First-principles data

Task: estimate the r2SCAN meta-GGA result for palladium incorporated on the iridium sublattice in In1 Ir2 Sc1 (space group P4/mmm, #123) (1 out of 16).
Answer: lattice constant a 4.331 Å, lattice constant c 3.533 Å, mean distance from the doped site to its 12 nearest neighbours 2.897 Å and change in volume per atom 0.350 %

Q: What does r2SCAN meta-GGA give for lead incorporated on the tantalum sublattice in Pd1 Ta1 (space group P4/nmm, #129) (1 out of 16)?
A: The lattice constant a is 3.293 Å, the lattice constant c is 6.092 Å, the mean distance from the doped site to its 14 nearest neighbours is 3.026 Å and the change in volume per atom is 0.779 %.

Q: What does r2SCAN+D3(BJ) give for W3MoS3Se5 (space group Pm)?
A: The lattice constant a is 5.620 Å, the lattice constant b is 3.249 Å and the lattice constant c is 12.90 Å.

Task: estimate the r2SCAN meta-GGA result for ScIn2AlN4 (space group P3m1).
Answer: lattice constant a 3.438 Å and lattice constant c 10.96 Å

Q: What does r2SCAN meta-GGA give for molybdenum incorporated on the tungsten sublattice (next to 8 Nb) in Nb3 Ta1 W4 (space group Pmmm, #47) (6.25% Mo doping)?
A: The lattice constant a is 3.228 Å, the lattice constant b is 4.563 Å, the lattice constant c is 9.124 Å, the mean distance from the doped site to its 8 nearest neighbours is 2.792 Å and the change in volume per atom is 0.002 %.

Task: estimate the r2SCAN+rVV10 result for Be1 Cl6 Sb1 Tl1 (space group P3, #143).
Answer: lattice constant a 6.820 Å, lattice constant c 6.075 Å, density 3.717 g/cm³, mean distance to the nearest neighbour 2.281 Å and mean spacing of the layers 6.075 Å

Q: What does r2SCAN meta-GGA give for iron incorporated on the platinum sublattice (next to 3 Hf, 1 In and 8 Pt) in Hf1 In1 Pt4 (space group P2₁/m, #11) (1 out of 16)?
A: The lattice constant a is 3.923 Å, the lattice constant b is 5.588 Å, the lattice constant c is 9.791 Å, the mean distance from the doped site to its 12 nearest neighbours is 2.805 Å and the change in volume per atom is -0.401 %.

As measured, BaRuO3 (R-3m) has a = 5.747, c = 21.602 Å (9R).
Task: estimate the r2SCAN meta-GGA result for 9R-BaRuO₃.
Answer: lattice constant a 5.751 Å and lattice constant c 21.55 Å

Task: estimate the r2SCAN meta-GGA result for Al6 As6 Ga1 Sb1 (space group R3m, #160).
Answer: lattice constant a 4.064 Å and lattice constant c 69.72 Å

Q: What does r2SCAN meta-GGA give for phosphorus incorporated on the carbon sublattice (next to 6 W) in C3 Hf2 Si1 W2 (space group P6₃/mmc, #194) (16.7% P doping)?
A: The lattice constant a is 3.179 Å, the lattice constant c is 24.36 Å, the mean distance from the doped site to its 6 nearest neighbours is 2.622 Å and the change in volume per atom is 4.825 %.

Task: estimate the r2SCAN meta-GGA result for Al3 Ga3 Y2 (space group R3̄m, #166).
Answer: lattice constant a 6.191 Å and lattice constant c 27.89 Å

Q: What does r2SCAN meta-GGA give for Al2 Hf1 Pd8 (space group Immm, #71)?
A: The lattice constant a is 4.024 Å, the lattice constant b is 6.876 Å and the lattice constant c is 12.25 Å.

Q: What does r2SCAN meta-GGA give for cadmium incorporated on the antimony sublattice (site 3 of 3) in Mo2 Sb3 (space group C2/m, #12) (1 out of 18)?
A: The lattice constant a is 14.48 Å, the lattice constant b is 3.422 Å, the lattice constant c is 10.41 Å, the mean distance from the doped site to its 5 nearest neighbours is 2.874 Å and the change in volume per atom is -0.128 %.

Q: What does HSE06 hybrid DFT give for As1 O8 V1 Y2 (space group I4̄m2, #119)?
A: The lattice constant a is 7.095 Å, the lattice constant c is 6.284 Å, the density is 4.532 g/cm³, the mean distance to the nearest neighbour is 1.796 Å and the mean distance from Y to its 8 nearest neighbours is 2.363 Å.

Task: estimate the r2SCAN meta-GGA result for Mg4La2IrRh (space group Amm2).
Answer: lattice constant a 8.301 Å, lattice constant b 4.305 Å and lattice constant c 10.28 Å

Q: What does r2SCAN meta-GGA give for V substituting for Zr in ZrSi2 (space group C2/c) (1 in 10)?
A: The lattice constant a is 3.665 Å, the lattice constant b is 14.71 Å, the lattice constant c is 3.648 Å, the mean distance from the doped site to its 10 nearest neighbours is 2.716 Å and the change in volume per atom is -2.139 %.

Q: What does r2SCAN meta-GGA give for Ge3 Sn1 (space group R3m, #160)?
A: The lattice constant a is 4.181 Å and the lattice constant c is 41.00 Å.

Q: What does GGA-PBEsol give for Al1 Mn3 (space group Pm3̄m, #221)?
A: The lattice constant a is 3.593 Å, the density is 6.868 g/cm³, the mean distance to the nearest neighbour is 2.540 Å and the mean distance from Al to its 12 nearest neighbours is 2.540 Å.

Task: estimate the r2SCAN meta-GGA result for rhodium incorporated on the iridium sublattice (13-fold site) in Ir3 Si1 (space group I4/mcm, #140) (16.7% Rh doping).
Answer: lattice constant a 5.230 Å, lattice constant c 7.979 Å, mean distance from the doped site to its 13 nearest neighbours 2.735 Å and change in volume per atom -0.545 %

Task: estimate the r2SCAN meta-GGA result for Be1 Cd3 Te4 (space group P4̄3m, #215).
Answer: lattice constant a 6.329 Å

Task: estimate the r2SCAN meta-GGA result for Zn substituting for Ga in YCu3Ga2 (space group P6/mmm) (1 in 12).
Answer: lattice constant a 5.242 Å, lattice constant c 3.936 Å, mean distance from the doped site to its 6 nearest neighbours 2.488 Å and change in volume per atom -0.123 %

Task: estimate the r2SCAN meta-GGA result for Al3 C3 Hf4 Ti2 (space group C2/c, #15).
Answer: lattice constant a 9.601 Å, lattice constant b 5.546 Å, lattice constant c 14.42 Å and β of the conventional cell 102.8 °

In experiments on Ta2AlC (P63/mmc), a = 3.075, c = 13.83 Å.
Task: estimate the r2SCAN meta-GGA result for 211 MAX phase Ta₂AlC.
Answer: lattice constant a 3.075 Å and lattice constant c 13.93 Å

Task: estimate the r2SCAN meta-GGA result for Ba3 O4 Pt1 (space group I4/mmm, #139).
Answer: lattice constant a 6.404 Å and lattice constant c 7.105 Å